DFT results

- CuPbF6 [R-3]: hybrid DFT (HSE06) maximum site-projected spin moment 0.874 Bohr magnetons
- double perovskite LiLa2RuO6, biaxially strained by +2.4% in the (001) plane, cell otherwise fixed: hybrid DFT (HSE06) maximum site-projected spin moment 2.147 Bohr magnetons, median photon energy of the optical transitions 8.294 eV [measured: unstrained LiLa2RuO6 (P21/c): ordered moment = 2.2 μB (powder, for Ru, neutron diffraction)]
- C10H10FeN4O10 [P-1], at 3 GPa: DFT (r2SCAN) maximum site-projected spin moment 3.553 Bohr magnetons
- MnC2N2S2 [C2/m], 120° spiral spin structure: B3PW91 maximum site-projected spin moment 4.451 Bohr magnetons, energy relative to the ferromagnetically initialized state -37.27 meV per Mn atom [measured: MnC2N2S2 (C2/m): ordered moment = 4.02 μB (for Mn, at 1.5 K, by neutron diffraction, on a powder)]
- Ca2CuF8 [C2/m], +3% biaxial strain in the (010) plane: hybrid DFT (HSE06) maximum site-projected spin moment 0.585 Bohr magnetons
- MoClI3 [P63mc], cell parameters taken from HfClI3: r2SCAN+D3(BJ) maximum site-projected spin moment 1.595 Bohr magnetons
- Na2MnSiSe4 [P-4]: mBEEF maximum site-projected spin moment 4.420 Bohr magnetons
- pyrochlore gadolinium stannate: DFT (r2SCAN) maximum site-projected spin moment 6.751 Bohr magnetons [measured: ordered moment = 6 μB (pyrochlore, for Gd, 0.1 K, powder neutron diffraction)]
- Y2MnZrS6 [R3], spins 120° spiral: DFT (LDA) maximum site-projected spin moment 4.165 Bohr magnetons, energy relative to the ferromagnetically initialized state -24.66 meV per Mn atom
- SrCu3Ge4O12 [Im-3]: MGGAC maximum site-projected spin moment 0.711 Bohr magnetons
- VSn3Se8 [P-3m1]: HSE06+D3(BJ) maximum site-projected spin moment 1.853 Bohr magnetons
- SrLa2RuO6 [R-3]: LAK maximum site-projected spin moment 1.623 Bohr magnetons
- MnAl2Ge [Cmcm], spins alternating (100) planes: PBEsol+SOC maximum site-projected spin moment 0.970 Bohr magnetons, largest orbital moment magnitude on any atom 0.017 Bohr magnetons, E − EFM (FM-initialized reference) -14.32 meV per Mn atom
- InMnGaCl6 [P312], spins ferromagnetic: mBEEF maximum site-projected spin moment 4.559 Bohr magnetons
- RuCuC5N6O [I4mm]: DFT (PBEsol) maximum site-projected spin moment 0.629 Bohr magnetons, median photon energy of the optical transitions 6.459 eV, direction-averaged hole mass mh (harmonic mean) 1.901 m_e
- HoCo3B2 [P6/mmm]: hybrid DFT (HSE06) maximum site-projected spin moment 3.711 Bohr magnetons [measured: HoCo3B2 (phase not stated): ordered moment = 5.08 μB (for Ho, 4.5 K, neutron diffraction)]
- Rb2LiCrI6 [P-3m1], biaxially strained by -0.75% in the (0001) plane: DFT (PBEsol) maximum site-projected spin moment 2.967 Bohr magnetons, magnetocrystalline anisotropy energy E_MCA (positive favors an easy axis) 0.009 meV/atom, magneto-crystalline anisotropy energy (MAE) per volume (positive values favour an easy axis) 0.038 MJ/m³, orbital moment of the most magnetic element 0.081 Bohr magnetons, total energy per atom referenced to zero strain 0.483 meV/atom, mean biaxial stress (tension positive) -0.261 GPa
- FeCuC5N6O [I4mm]: DFT (r2SCAN) maximum site-projected spin moment 0.704 Bohr magnetons
- plutonium(IV) oxide [I41/amd]: DFT (PBEsol) maximum site-projected spin moment 4.204 Bohr magnetons
- cubic perovskite KUO3: hybrid DFT (HSE06) maximum site-projected spin moment 0.870 Bohr magnetons [measured: ordered moment = 0.2 μB (for U, roughly, at a low temperature, by neutron diffraction, on a powder)]
- Cs2NaMnClF5 [I4mm]: hybrid DFT (HSE06) maximum site-projected spin moment 3.754 Bohr magnetons
- cobalt(II) pyrophosphate [P21/c]: hybrid DFT (HSE06) maximum site-projected spin moment 2.760 Bohr magnetons
- ZnCo2CrO6 [R3], cell parameters taken from ZnMn2CrO6: TM maximum site-projected spin moment 1.986 Bohr magnetons
- C12H20CoN2O12 [C2/m], at 1 GPa: rVV10 maximum site-projected spin moment 2.610 Bohr magnetons
- C10H2CuF12O4 [P-1], at 3 GPa: optB86b-vdW maximum site-projected spin moment 0.564 Bohr magnetons
- CaReF6 [R-3], -2.4% uniaxial deformation along [0001]: hybrid DFT (HSE06) maximum site-projected spin moment 2.697 Bohr magnetons, median photon energy of the optical transitions 13.59 eV
- VPt2S6 [R-3], ↑↓↑↓ spin stacking of (0001) planes: mBEEF maximum site-projected spin moment 1.574 Bohr magnetons
- Pu2SOF2 [P-4m2]: LDA+U maximum site-projected spin moment 4.474 Bohr magnetons
- HfTiF6 [Fm-3m]: sX-LDA maximum site-projected spin moment 1.702 Bohr magnetons
- V5CrAs4 [P4/m]: DFT (PBE) maximum site-projected spin moment 2.800 Bohr magnetons
- VSeS [Pm], FM spin arrangement: HSE06+D3(BJ) maximum site-projected spin moment 1.420 Bohr magnetons
- CrSeBr [C2/m], spins parallel: rVV10 maximum site-projected spin moment 2.844 Bohr magnetons